Calculated properties

tetragonal Nb₂MnPd in I4/mmm by r²SCAN (remark: the magnetic order is undecided) -> largest atomic moment 3.48 μB, magnetisation 0.00 T, size of the spin polarisation at Fermi level 0.00 %
NaF in F-43m by r²SCAN -> volume 16.2 Å³ per atom [measured: NaF (Fm-3m): volume 12.44 Å³/atom (303 K, diffraction)]
orthorhombic TiMnSi₂ in Pbam by r²SCAN -> largest atomic moment 1.83 μB, magnetisation 0.00 T, size of the spin polarisation at Fermi level 0.00 %, lead of parallel spins over the best other order -21 meV per magnetic atom
CrSeBr in F-43m by r2SCAN+rVV10 -> volume 23.5 Å³ per atom
monoclinic Mg₂Ge₂O₄(O₂) in C2 by r²SCAN -> bulk modulus 71 GPa [measured: Mg2Ge2O4(O2) (ilmenite, R-3): bulk modulus 195 GPa (diamond-anvil powder XRD)]
Ni5Cm4Hf5Ge4As2F10 in R3m by HSE -> volume 15.4 Å³ per atom
tetragonal ZrFe₄Si₂ in P4₂/mnm by GGA-PBEsol -> volume 12.3 Å³ per atom
orthorhombic Sr₃AgNb₃O₁₁ in Cmc2₁ by r²SCAN -> volume 14.5 Å³ per atom
hexagonal Fe₃AlIr₂O₉ in P6₃/mcm by r²SCAN -> shear modulus 76 GPa, Young's modulus 204 GPa
awaruite (FeNi₃) by r²SCAN -> volume 10.8 Å³ per atom [measured: volume 11.14 Å³/atom (diffraction)]
monoclinic PdCrSe₃ in P2₁/c by r2SCAN+rVV10 -> density 6.84 g/cm³, energy above competing phases 101 meV/atom, cohesive energy 3.75 eV/atom, states at Fermi level 0.55 per eV per atom
monoclinic CuGaGeP₃ in P2₁/c by r2SCAN+rVV10 -> formation energy -0.20 eV per atom
tetragonal GaGe₂Bi in I4̄2d by r2SCAN+rVV10 -> volume 27.1 Å³ per atom
orthorhombic CoPd₅Ge₃ in Amm2, double counting: fixed, bands: r2scan, kelvin: 600 by r2SCAN+DMFT at 600 K with a fixed double counting -> magnetic ions' share of the states at the poorer edge of the gap by DMFT, taken as 0 if there is no gap or a wide band sets it 0.00 %
trigonal Ti₁₅TaN₁₆S₈ in P3m1 by r²SCAN -> formation energy -1.60 eV per atom
Er8Lu4C9 in I-42d, no spin by r²SCAN -> density 10.45 g/cm³
monoclinic MgNpRuO₆ in P2₁ by r²SCAN -> volume 12.0 Å³ per atom
Cs2LiCu3F12 in R-3m by r2SCAN+U -> gain of a spin spiral over the lowest collinear order 0.0 meV per magnetic atom, twist of the spin spiral 0 ° per nm, angle from collinear of the spiral's nearest spins that turn 0.00 °
LiUVO6 in P21/c by r²SCAN -> formation energy -2.83 eV per atom
hexagonal NaCaSb in P6̄2m by r²SCAN -> relative energy of the ZrBeSi-type form 14 meV per atom
NiHfS3 in P3m1 by r2SCAN+rVV10 -> largest atomic moment 1.24 μB, magnetisation 0.00 T, size of the spin polarisation at Fermi level 57 %
tetragonal BiMnO₄ in I4₁/amd by r²SCAN -> formation energy -1.48 eV per atom
monoclinic MgAlSiN₃ in Cc by HSE -> formation energy -1.34 eV per atom
orthorhombic Ca₂GaSnN₃ in Pnma by HSE -> net magnetic moment 0.00 μB per atom